NaNbO3 (Pm-3m) | LDA | volume per atom: 12.3 A^3/atom; vs measured: volume 12.24 Å³/atom (diffraction)
Ba6SiGeO10 (I-42m) | PBEsol | volume per atom: 16.9 A^3/atom
Al3 Ga1 O8 Zn2 (Cm), uniaxial strain ε = +3% along [010] | PBEsol | volume per atom: 10.1 A^3/atom
vanadyl molybdate (P4/n), biaxially strained by +1.2% in the (001) plane | rev-vdW-DF2 | volume per atom: 13.5 A^3/atom; vs measured: unstrained VMoO5 (P4/n): volume 13.30 Å³/atom (diffraction)
MgSiO3 (C2/m) | revPBE+D3(BJ) | volume per atom: 10.1 A^3/atom; vs measured: MgSiO3 (Pbca): volume 10.42 Å³/atom (diffraction)
wurtzite gallium arsenide, biaxially strained by -1.5% in the (0001) plane | Tersoff (force field) | volume per atom: 22.2 A^3/atom; vs measured: unstrained GaAs (F-43m): volume 22.59 Å³/atom (diffraction)
C3 Cr1 Eu3 (P63/m) | PBE+U | volume per atom: 20.4 A^3/atom
ordered Mg0.4Zn0.6O (I-4m2), uniaxial strain ε = +0.75% along [001] | PET-MAD-S 1.6 (machine-learned potential) | volume per atom: 11.8 A^3/atom
SnGe3Si2N8 (Pm), +0.5% biaxial strain in the (001) plane | PBE | volume per atom: 12.7 A^3/atom
natrite (sodium carbonate), biaxially strained by +0.75% in the (001) plane | PBEsol | volume per atom: 11.5 A^3/atom; vs measured: unstrained Na2CO3 (C2/m): volume 11.39 Å³/atom (110 K, diffraction)
stannite-type copper manganese tin selenide | PBE | volume per atom: 24.6 A^3/atom
Ni3 Pt1 (C2/m), uniaxial strain ε = +1% along [010] | MEAM (force field) | volume per atom: 12.2 A^3/atom
ordered W0.5Mo0.5O3 (P4212) | LDA | volume per atom: 12.9 A^3/atom
B2 YRh, uniaxial strain ε = -0.75% along [001] | revPBE | volume per atom: 20.6 A^3/atom; vs measured: unstrained YRh (Pm-3m): volume 19.77 Å³/atom (diffraction)
KAlF4 (I-4m2) | PBEsol | volume per atom: 14.9 A^3/atom; vs measured: KAlF4 (P4/mbm): volume 13.06 Å³/atom (diffraction)
alpha-CsCl (Pm-3m) | SevenNet-0 (machine-learned potential) | volume per atom: 37.3 A^3/atom; vs measured: volume 34.84 Å³/atom (diffraction)
simple cubic silicon, 2.5 GPa | GFN1-xTB (tight binding) | volume per atom: 17.0 A^3/atom; vs measured: Si (Fd-3m) at ambient pressure: volume 20.02 Å³/atom (diffraction)
4H-zinc sulfide, biaxially strained by +3.6% in the (0001) plane | SevenNet-0 (machine-learned potential) | volume per atom: 21.2 A^3/atom; vs measured: unstrained ZnS (4-layer polytype, P63mc): volume 19.81 Å³/atom (diffraction)
Fe2CoPt3Ni2 (Pmm2), +1% biaxial strain in the (001) plane | PBEsol | volume per atom: 12.7 A^3/atom
C3 Nb2 Ta1 (P-3m1), uniaxial strain ε = +3.6% along [0001] | PBE | volume per atom: 11.5 A^3/atom
zinc telluride | SevenNet-0 (machine-learned potential) | volume per atom: 29.6 A^3/atom; vs measured: volume 28.22 Å³/atom (diffraction)
β-indium monoselenide | LDA | volume per atom: 28.4 A^3/atom
Au1 Cu1 Ni4 Sn2 (R-3m) | PBEsol | volume per atom: 13.5 A^3/atom
beta-copper(I) chloride | PBE | volume per atom: 20.0 A^3/atom; vs measured: volume 21.25 Å³/atom (diffraction)